First-principles data

HSE06+D3(BJ) run on ZrSe3 in P21/m, uniaxial strain ∥ [010]: +1% finished: calculated band gap = 0.75 eV [observed: unstrained ZrSe3 (P21/m): band gap = 1.1 eV (single crystal, 295 K, optical absorption)]
rev-vdW-DF2 run on TeS2 in C2, at 3 gigapascals finished: volume = 22.9 A^3/atom
r2SCAN run on AlAsO4 in Cmcm finished: volume = 10.5 A^3/atom [observed: AlAsO4 (P3121): volume = 13.63 Å³/atom (293 K, diffraction)]
PBEsol run on MgAl2O4 in Cmcm, +0.5% uniaxial strain along [001] (remark: without LO-TO splitting) finished: ω_max(Γ) = 778 1/cm [observed: unstrained MgAl2O4 (cubic spinel, Fd-3m): highest zone-centre phonon = 768 cm⁻¹ (single crystal, confocal Raman)]
PBEsol+D3(BJ) run on BiIn2SbTe6 in Pm, ε_biax = -1.5% in the (001) plane finished: mean density of states in a window of roughly ±0.2 eV centred on EF = 0.107 states/eV per atom
HSE06 run on NbS in P-6m2 finished: mean density of states in a window of roughly ±0.2 eV centred on EF = 0.523 states/eV per atom, average band velocity magnitude at EF = 6.665 10⁵ m/s, energy per atom referenced to the NiAs-type structure = 22.08 meV atom⁻¹
HSE06+D3 run on C4BiSbO6 in Cm finished: highest Γ-point phonon frequency of the simulation cell = 1883 1/cm, C2BiO3–C2SbO3 mixing energy (C2/m endmembers as reference) = 2.604 meV atom⁻¹
PBEsol run on Ta2Sb3As in P1 finished: TaAs2–TaSb2 mixing energy (C2/m endmembers as reference) = 9.276 meV atom⁻¹
mTASK run on CaRhP in P63/mmc, in the unit cell of CaAuP finished: magnetic moment = 0.02 μB/atom
MACE-MPA-0 (machine-learned potential) run on Zr4AgGa in I422 finished: volume = 21.2 A^3/atom
PBEsol run on BaAuH3 in R3m (remark: without LO-TO splitting) finished: ω_max(Γ) = 1616 1/cm
AFQMC run on BaTe in Pm-3m finished: volume = 37.2 A^3/atom [observed: BaTe (Fm-3m): volume = 42.62 Å³/atom (diffraction)]